First-principles data

3R-LaCuO2; PET-OMAD-S (machine-learned potential) (remark: without LO-TO splitting); highest-frequency Γ mode without LO–TO splitting: 626 cm-1; vs experiment: highest zone-centre phonon = 652 cm⁻¹ (3-layer polytype, powder, Raman)
MgZnSe2 (R-3m, rhombohedral); r2SCAN+rVV10; calculated min. direct gap: 1.194 eV
Sn2GeSi (P-4m2, tetragonal), +2.4% (001) biaxial strain; PBEsol; C44: 42.39 GPa; energy relative to the unstrained structure: 8.589 meV per atom; average of the two in-plane principal stresses (tension taken as positive): 2.050 GPa; Hill-averaged Poisson ratio: 0.225; polycrystalline longitudinal sound velocity: 4.399 km/s; shear sound speed (polycrystalline): 2.620 km/s
AlGa2 (Fm-3m, cubic); RPBE (remark: doubtful); electronic DOS in a window of about ±0.2 eV centered on the Fermi energy: 0.456 states/eV per atom; mean magnitude of the group velocity on the Fermi surface: 11.84 10⁵ m/s
TiRh3 (Pm-3m, cubic); LAK; calculated VBM–CBM gap: 0.00 eV; vs experiment: band gap = 0 eV (a metal, no gap)
Hf2CuAl (P4/mmm), on the lattice of Ti2CuAl; PBEsol; electronic DOS in a window of about ±0.2 eV centered on the Fermi energy: 0.458 states/eV per atom; mean magnitude of the group velocity on the Fermi surface: 4.690 10⁵ m/s; shear modulus (VRH average): 94.38 GPa; VRH Young's modulus: 247.4 GPa; C11: 319.5 GPa; C12: 145.2 GPa
berndtite (tin(IV) sulfide) (P-3m1, trigonal), -2% (0001) biaxial strain; GW (G0W0 from PBE); calculated min. direct gap: 2.643 eV; vs experiment: unstrained SnS2 (P-3m1): smallest direct gap = 2.88 eV (optical measurement)
Mo (Im-3m), +1.5% shear strain between [001] and [110]; PBEsol; electrical resistivity at 300 K: 5.3 μΩ-cm; vs experiment: unstrained Mo (Im-3m): resistivity = 5.2 μΩ cm (293 K)
L12 ScAl3 (Pm-3m), at 15 GPa; PET-OMAD-S (machine-learned potential); shear modulus (VRH average): 97.45 GPa; VRH Young's modulus: 238.3 GPa; C11: 253.3 GPa; C12: 88.40 GPa; C44: 109.0 GPa; Hill-averaged Poisson ratio: 0.223; vs experiment: ScAl3 (L1_2, Pm-3m) at ambient pressure: Young's modulus = 166 GPa (298 K); ScAl3 (Pm-3m) at ambient pressure: shear modulus = 68 GPa, Poisson's ratio = 0.201
O3-NaScO2, +1% (0001) biaxial strain; PW91 (remark: doubtful); hole conductivity effective mass (directional harmonic mean): 1.000 m₀
K2Se (potassium selenide) (Fm-3m, cubic), using the K2Te cell parameters; GW (G0W0 from PBE); calculated VBM–CBM gap: 3.26 eV
Ru3Mo (P4/mmm), on the lattice of W3Mo; PBEsol; ρλ product along [001]: 4.544 10⁻¹⁶ Ω m²
AlP2 (P6/mmm, hexagonal); PBEsol; formation energy: 0.27 eV atom⁻¹
rock-salt NbC (Fm-3m); PBE; incompressibility: 302 GPa; vs experiment: bulk modulus = 300 GPa (room-temperature experiment of Brown et al. 1966)
antifluorite lithium sulphide (Fm-3m, cubic); r2SCAN; calculated min. direct gap: 4.864 eV
Pd (Fm-3m), at 4 GPa; PBEsol; volume: 14.3 Å³ per atom; vs experiment: Pd (Fm-3m) at ambient pressure: volume = 14.75 Å³/atom (diffraction)